Calculated properties

zircon-type ScAsO$_4$ (space group #141) was studied in DFT-LDA, where its volume equals 11.2 Å³ per atom. Within GFN1-xTB (tight binding), Ti$_3$HfO$_8$ (space group #13) (P2/c site ordering, fraction of unlike pairs = 50%) is found to have a volume of 10.7 Å³ per atom. 15R-ZnS (at 3 GPa) was studied in Stillinger-Weber (force field), where its volume equals 19.2 Å³ per atom. Experimentally, ZnS (15-layer polytype, R3m) at ambient pressure has a volume of 19.85 Å³/atom (diffraction). Ge$_3$SiO$_8$ (space group #3) (biaxially strained by +1% in the (001) plane) was studied in DFT (PBE), where its volume equals 9.2 Å³ per atom. AlB5N6 (space group P-62m) was studied in PET-OMat-S+D3(BJ) (machine-learned potential), where its volume equals 9.4 Å³ per atom. Within r2SCAN+rVV10, rock-salt ScS is found to have a volume of 17.6 Å³ per atom. Measurements on it find a volume of 17.23 Å³/atom (diffraction). Within DFT (PBE), rutile HfO$_2$ is found to have a volume of 12.8 Å³ per atom. Experiment gives HfO2 (P21/c) a volume of 11.53 Å³/atom (diffraction). Within DFT (PBEsol), ZrLaNO$_2$ (space group #51) (at 2.5 GPa) is found to have a volume of 14.0 Å³ per atom. AlGa$_3$TlP$_5$ (space group #160) was studied in r2SCAN meta-GGA, where its volume equals 21.6 Å³ per atom. Sn$_2$PbBaO$_6$ (space group #123) (P4/mmm site ordering, fraction of unlike pairs = 67%) was studied in DFT (PBE), where its volume equals 14.4 Å³ per atom. Within PBE+D3, AlZn (space group P-6m2) is found to have a volume of 15.3 Å³ per atom. Within DFT (PBEsol), ZnGaCu (space group #47) is found to have a volume of 15.7 Å³ per atom.